Simulation summary

Task: estimate the DFT (LDA) result for a sheet of BN (P-6m2) (1 layer).
Answer: calculated band gap 4.55 eV
In experiments on BN (P-6m2), the optical gap is 5.83 eV (film, 1 layer, UV-vis absorption).

Task: estimate the DFT-PBEsol result for a (010)-oriented surface of monoclinic In2AlP3 (Cc) (7.0 Å thick film).
Answer: calculated band gap 1.49 eV

Task: estimate the optB88-vdW result for a 2D sheet of hexagonal InGaSe2 (P63mc) (4 ML).
Answer: calculated band gap 0.60 eV

Q: What does LDA (VWN) give for a 2D sheet of 1T-PtSe2 (P-3m1) (2 ML)?
A: The calculated band gap is 0.30 eV.
When PtSe2 (1T monolayer, P-3m1) is measured, the band gap is 2.0 eV (monolayer, film, 77 K, scanning tunnelling spectroscopy).